Simulation summary

HSE06 hybrid DFT predicts that hexagonal Li3P (P63/mmc) has a calculated energy band gap of 1.31 eV. PBEsol+D3 predicts that rock-salt SrO (under biaxial strain of -1% in the (111) plane) has a directionally averaged hole effective mass (harmonic mean) of 0.790 m_0, a strain energy of 2.009 meV atom⁻¹ and an average in-plane stress (σ_xx + σ_yy)/2 (tensile > 0) of -1.978 GPa. r2SCAN+D3(BJ) predicts that Ag3Sn (Pm-3m) has a volume of 18.4 Å3/atom. Experiment gives Ag3Sn (Pmmn) a volume of 18.49 Å³/atom (diffraction). DFT (PBEsol) gives antifluorite Li2S (under an applied pressure of 10 GPa) a B_0 of 78 GPa. Measurements on Li2S (Fm-3m) at ambient pressure find a bulk modulus of 52 GPa. PET-OMat-S (machine-learned potential) gives MgCNi3 (Pm-3m, no. 221) (-3.6% equibiaxial strain in (001), other strain components zero) a strain energy of 43.13 meV atom⁻¹ and an average in-plane stress (σ_xx + σ_yy)/2 (tensile > 0) of -19.20 GPa. DFT (PBEsol) gives K3AgCl4 (Pm-3m, no. 221) a one-third of the trace of the high-frequency dielectric tensor of 3.053, a direction-averaged n(0) of 1.747 and a birefringence Δn (n_e − n_o) of 0.000. DFT (PBEsol) gives B4 ZnO (under an applied pressure of 2 GPa) a volume of 11.6 Å3/atom. Experimentally, ZnO (P63mc) at ambient pressure has a volume of 11.80 Å³/atom (diffraction). PET-OMAD-S (machine-learned potential) gives ordered Sc0.5Al0.5N (P-4m2, no. 115) a volume of 12.3 Å3/atom.